Simulation summary

We ran DFT-HSE06 on tetragonal Rb3CrO8 (rubidium chromium oxide) (#121) (lattice parameters set to K3CrO8 values) and found that its calculated bandgap energy is 4.1 eV.
We ran DFT-HSE06 on rhombohedral zinc selenide (#160) and found that its calculated bandgap energy is 2.4 eV. When ZnSe (F-43m) is measured, the band gap is 2.58 eV (298 K).
When Y2Au2ZnHg2 (P-1) is calculated with DFT-HSE06, the calculated bandgap energy is 0.0 eV.
When Ga6SeTe8 (P3m1) (on the lattice of Sb6SeTe8) is calculated with DFT-HSE06, the calculated bandgap energy is 0.0 eV.
We ran MN12-SX on triclinic ordered Mg0.5Cd0.5Te0.375S0.125Se0.5 (#1) (lattice parameters set to Mg4Pb4Te3SSe4 values) and found that its calculated bandgap energy is 1.9 eV.
When rhombohedral Zr3Nb4N7 (zirconium niobium nitride) (#166) (pressure: 6 GPa) is calculated with DFT-PBEsol, the calculated bandgap energy is 0.0 eV.
We ran PBE0 on orthorhombic Ag2CdSnS4 (silver cadmium tin sulfide) (#40) and found that its calculated bandgap energy is 1.8 eV.
When cubic V3PtN (vanadium platinum nitride) (#221) is calculated with DFT-r2SCAN, the calculated bandgap energy is 0.0 eV.
When triclinic C8H6Br4 (#2) (pressure: 2 GPa) is calculated with HSE06+D3, the calculated bandgap energy is 4.0 eV.
When Ni4Cu5 (I4/mmm) is calculated with HISS, the calculated bandgap energy is 0.0 eV.
When rhombohedral ordered In2Si1.5Ge0.5O7 (#166) is calculated with evGW@r²SCAN, the calculated bandgap energy is 4.1 eV.
We ran DFT-HSE06 on orthorhombic ScIn2YN4 (scandium indium yttrium nitride) (#25) (lattice parameters set to ScGa2YN4 values) and found that its calculated bandgap energy is 2.3 eV.
We ran MS1 on monoclinic ordered Ga2S2Se0.5Te0.5 (#12) (pressure: 6 GPa) and found that its calculated bandgap energy is 0.0 eV.
We ran B3PW91 on monoclinic SnAsS3 (#12) and found that its calculated bandgap energy is 2.1 eV.
We ran DFT-HSE06 on tetragonal Ba2CuInO3S (#129) (+3% [110]/[001] shear strain) (remark: doubtful: the cells may differ in a second way, such as a distortion that only some of them made, so their differences needn't come from the stated change) and found that its calculated bandgap energy is 1.7 eV.
We ran DFT-HSE06 on trigonal ordered In0.75Al0.25Sb0.5As0.5 (#156) and found that its calculated bandgap energy is 0.2 eV.
When CO2 (P42/mnm) (at 1 GPa) is calculated with CAM-B3LYP, the calculated bandgap energy is 11.5 eV.
We ran DFT-HSE06 on rhombohedral Sc8AsP3S4 (#166) and found that its calculated bandgap energy is 0.0 eV.
When tetragonal Sc2VPO8 (#119) is calculated with DD-r²SCANH, the calculated bandgap energy is 5.4 eV. When ScV0.5P0.5O4 (alloy, I41/amd) is measured, the band gap is 3.46 eV (295 K, diffuse reflectance).
We ran HSEsol on SnSb2Te4 (R-3m) (at 1.5 GPa) and found that its calculated bandgap energy is 0.3 eV.
We ran DFT-HSE06 on monoclinic intermetallic Sr2Pd2Ag (#15) and found that its calculated bandgap energy is 0.0 eV.
When orthorhombic carbon ditelluride (#64) (pressure: 1.5 GPa) is calculated with HSE06+D3(BJ), the calculated bandgap energy is 0.0 eV.
When NiAgCu6 (P2/m) (at 2.5 GPa) is calculated with HSEsol+SOC, the calculated bandgap energy is 0.0 eV.
When trigonal Ba3As2S8 (#164) (under biaxial strain of +0.75% in the (0001) plane) is calculated with DFT-HSE06, the calculated bandgap energy is 2.3 eV.
We ran DFT-HSE06 on orthorhombic tin telluride (#62) (-0.5% uniaxial deformation along [010]) and found that its calculated bandgap energy is 0.5 eV. Experimentally, unstrained SnTe (phase not stated) has a band gap of 0.3 eV (4 K, approximate).
When CdSiO3 (P21/c) is calculated with DFT-HSE06, the calculated bandgap energy is 4.4 eV. Experiment gives it a band gap of 5.1 eV (powder, 10 K, synchrotron UV-VUV luminescence excitation edge).
When monoclinic Ag2CdSnTeS2Se (#8) is calculated with DFT-HSE06, the calculated bandgap energy is 0.8 eV.
When cubic Fe6In2N (iron indium nitride) (#225) is calculated with DFT-r2SCAN, the calculated bandgap energy is 0.0 eV.
When rhombohedral Cd3Sn2S3Te2 (#160) is calculated with DFT-HSE06, the calculated bandgap energy is 0.0 eV.
When hexagonal intermetallic YIrAl (#189) is calculated with DFT (LDA), the calculated bandgap energy is 0.0 eV.
When hexagonal intermetallic InTa3Bi5 (#191) (under biaxial strain of -1% in the (10-10) plane) is calculated with MGGAC, the calculated bandgap energy is 0.0 eV.
We ran HSE12 on cubic intermetallic LiZrCoPb (#216) and found that its calculated bandgap energy is 1.6 eV.